{"formula": "cubic perovskite BaMoO3", "sg": "No. 221", "case": "+2.4% biaxial strain parallel to (001)", "xc": "PET-MAD-S 1.6 (machine-learned potential)", "volume [Å³/atom]": 13.6}
{"formula": "Ta2W4Mo", "sg": "No. 166", "case": "uniaxial [0001] strain of -0.8%", "xc": "r²SCAN", "density of states within about 0.2 eV of the Fermi energy [states/eV per atom]": 0.376, "strain energy per atom [meV per atom]": 0.824, "uniaxial tensile stress (negative in compression) [GPa]": -2.061}
{"formula": "Ba2Mg2P2O", "sg": "No. 139", "xc": "PBE0", "calculated energy band gap [eV]": 1.74}
{"formula": "FePdRhGe", "sg": "F-43m", "xc": "RPA@PBEsol", "remark": "doubtful: it includes the strain energy of another functional's geometry", "formation energy from the elements [eV atom⁻¹]": -0.29}
{"formula": "Ga2TeSe", "sg": "P-6m2", "measured": "GaTe0.5Se0.5 (alloy, monoclinic, C2/m): band gap 1.8 eV (nanostructure, photoluminescence)", "xc": "LDA", "remark": "doubtful: the gap is so narrow that the bands may be crossed or inverted", "calculated min. direct gap [eV]": 0.063}
{"formula": "HfRuFeSi", "sg": "No. 44", "xc": "r2SCAN+rVV10", "volume [Å³/atom]": 13.5}
{"formula": "CsCl-type TiRu", "measured": "a = 3.067 Å (B2)", "xc": "r²SCAN", "lattice parameter a [angstrom]": 3.066, "calculated density [g/cc]": 8.577, "mean nearest-neighbor separation [angstrom]": 2.656}
{"formula": "SrCrF6", "sg": "No. 148", "xc": "r²SCAN", "calculated density [g/cc]": 3.518, "mean nearest-neighbor separation [angstrom]": 1.902, "lattice parameter a [angstrom]": 5.303, "unit-cell parameter c [angstrom]": 14.74, "average nearest-neighbor distance at the 6-coordinate Sr site [angstrom]": 2.441}
{"formula": "K2SnF6", "sg": "P-31m", "xc": "GGA-PBEsol", "formation energy from the elements [eV atom⁻¹]": -2.74}
{"formula": "Mg2BN2Cl", "sg": "No. 15", "xc": "HSE", "calculated min. direct gap [eV]": 5.256}
{"formula": "BeSiAs2", "sg": "No. 33", "xc": "GGA-PBEsol", "remark": "doubtful", "⟨ε∞⟩": 10.85, "polarization-averaged long-wavelength refractive index": 3.294}
{"formula": "hexagonal Mg3BN3", "case": "-0.75% biaxial strain parallel to (0001)", "measured": "unstrained Mg3BN3 (P63/mmc): volume 12.46 Å³/atom (diffraction)", "xc": "r2SCAN+rVV10", "volume [Å³/atom]": 12.1}
{"formula": "BiAs3S6", "sg": "P21/m", "xc": "LDA", "hole eff. mass (directional harmonic avg.) [mₑ]": 0.766}
{"formula": "Ba4BiTeSBr", "sg": "I-4m2", "xc": "MACE-MPA-0 (machine-learned potential)", "volume [Å³/atom]": 41.2}
{"formula": "ScAl5N6", "sg": "No. 156", "xc": "PET-MAD-S 1.6 (machine-learned potential)", "GH [GPa]": 89.64, "Hill Young's modulus EH [GPa]": 231.3, "elastic stiffness coefficient c11 [GPa]": 340.1, "elastic stiffness coefficient c12 [GPa]": 114.1, "elastic stiffness coefficient c13 [GPa]": 104.8, "elastic stiffness coefficient c33 [GPa]": 325.8}
{"formula": "Zn2Mg2SeTe3", "sg": "R3m", "xc": "HSE", "volume [Å³/atom]": 29.5}